{"compound": "rhombohedral cadmium metastannate", "system": "under uniaxial strain of +3% in the [0001] direction", "method": "AM05", "calculated band gap [eV]": 1.24, "lab value": "unstrained CdSnO3 (ilmenite, R-3): band gap = 3.07 eV"}
{"compound": "cubic perovskite lead metastannate", "method": "PBE", "calculated band gap [eV]": 1.56, "lab value": "PbSnO3 (Fd-3m): band gap = 2.8 eV (powder, UV-vis diffuse reflectance)"}
{"compound": "fluorite-type cobalt disilicide", "system": "(001) in-plane biaxial strain of +2.4%, no out-of-plane cell relaxation", "method": "r2SCAN", "calculated band gap [eV]": 0.00}
{"compound": "W3GaC", "space_group": "Pm-3m", "system": "with the lattice vectors of Mn3GaC", "method": "PW91", "calculated band gap [eV]": 0.00}